Simulation summary

1. Mn2PtGe (space group P4/mmm), -3.6% uniaxial strain along [100], other dimensions held: WC calculated band gap 0.00 eV
2. In3Al2SbSe6 (space group C2/m, No. 12): PBEsol calculated band gap 0.00 eV
3. CdMgZnTe3 (space group Cm, No. 8): PBEsol calculated band gap 1.30 eV
4. Sr2V2O7 (space group C2/m, No. 12), in the unit cell of Ba2V2O7: LAK calculated band gap 3.69 eV; vs expt.: unstrained Sr2V2O7 (P-1): band gap 2.97 eV (powder, UV-visible absorption edge)